[HISS] Al₃GaC₂O₂ [Fmm2], +1.6% uniaxial strain along [010]: average volume per atom = 11.3 Å³ per atom
[DFT (r2SCAN)] Cs₂SeI₄ [I4/mmm], -1.2% biaxial strain in the (001) plane: average volume per atom = 52.1 Å³ per atom
[Stillinger-Weber (force field)] CdHgZn₂Se₄ [P-42m]: average volume per atom = 25.2 Å³ per atom
[PET-OMAD-S (machine-learned potential)] K₂Mg₂SbP [P2₁/m], 2 + 2 superlattice: average volume per atom = 27.8 Å³ per atom
[MS-PBEl] antiperovskite La₃InO, at 0.5 GPa: average volume per atom = 25.9 Å³ per atom
[DFT (r2SCAN)] LaAg₂GaS₄ [I-4]: average volume per atom = 25.1 Å³ per atom
[PET-MAD-S 1.6 (machine-learned potential)] GeSe₂ (germanium diselenide) [I-42d], +1.5% biaxial strain in the (110) plane: average volume per atom = 28.5 Å³ per atom
[hybrid DFT (HSE06)] AlInS₃ [Cc]: average volume per atom = 27.4 Å³ per atom
[DFT-PBEsol] ordered TiSi₀.₅Ge₀.₅ [Pmmm]: average volume per atom = 14.9 Å³ per atom
[DFT (LDA)] In₃Al₃NP₅ [P3m1], at 4.5 GPa: average volume per atom = 19.7 Å³ per atom
[DFT-PBEsol] Ti2PtRhCu2Al2 [P-4m2]: average volume per atom = 13.9 Å³ per atom
[DFT-PBEsol] Y₃PdAg₂ [P4/mmm], at 0.5 GPa: average volume per atom = 22.1 Å³ per atom
[hybrid DFT (HSE06)] Hf₃WO₈ [Immm]: average volume per atom = 12.3 Å³ per atom
[DFT (r2SCAN)] rhombohedral BiAlO3 [R3c]: average volume per atom = 11.1 Å³ per atom
[DFT (r2SCAN)] CaLaS₂F [P4/nmm]: average volume per atom = 22.9 Å³ per atom
[PET-OMAD-S+D3(BJ) (machine-learned potential)] Cd3Hg2Te5 [R3m]: average volume per atom = 33.1 Å³ per atom
[EAM (force field)] W₂Co₃Al [Cmmm], -3.6% biaxial strain in the (001) plane (remark: doubtful: it relaxed to a cell whose proportions differ from the given one's by over 8%): average volume per atom = 13.4 Å³ per atom
[PET-OMAD-S+D3(BJ) (machine-learned potential)] Zn₃CdO₂S₂ [C2]: average volume per atom = 15.8 Å³ per atom
[PET-OMAD-S (machine-learned potential)] ScGaAl2N4 [Cmmm], -0.75% uniaxial strain along [100]: average volume per atom = 9.3 Å³ per atom
[PBE0] LiHg₂BSe₄ [I-4], -3% biaxial strain in the (001) plane: average volume per atom = 22.3 Å³ per atom
[DFT (r2SCAN)] Al₈Si [I4/mmm]: average volume per atom = 15.6 Å³ per atom
[OFR2] HfAgCuIn [F-43m]: average volume per atom = 17.2 Å³ per atom
[WC] rhombohedral cesium germanium chloride [R3m]: average volume per atom = 28.8 Å³ per atom
[PBEsol+D3] CdHg₂ZnTe₄ [P-4m2], +1% biaxial strain in the (110) plane: average volume per atom = 31.7 Å³ per atom
[DFT-PBEsol] Cu₂SnO₂ [C2/c]: average volume per atom = 13.4 Å³ per atom
[HISS] V₄GePN₂ [P-6m2]: average volume per atom = 11.0 Å³ per atom
[Tersoff (force field)] GaN (gallium nitride), -1.2% uniaxial strain along [11-20]: average volume per atom = 11.3 Å³ per atom; vs experiment: unstrained GaN (P63mc): volume = 11.52 Å³/atom (diffraction)
[DFT-PBEsol] WSi₅C₆ [P3m1]: average volume per atom = 10.7 Å³ per atom
[hybrid DFT (HSE06)] AlB₂ (aluminum diboride) [P6/mmm], +1% uniaxial strain along [0001]: average volume per atom = 8.5 Å³ per atom
[r2SCAN+SOC] Ta3ZrW2 [P4/mmm], +2% uniaxial strain along [001]: average volume per atom = 18.1 Å³ per atom
[MACE-MPA-0 (machine-learned potential)] ZnSbP [P1]: average volume per atom = 23.8 Å³ per atom
[hybrid DFT (HSE06)] In₃GaAs₃P [Pmm2]: average volume per atom = 26.3 Å³ per atom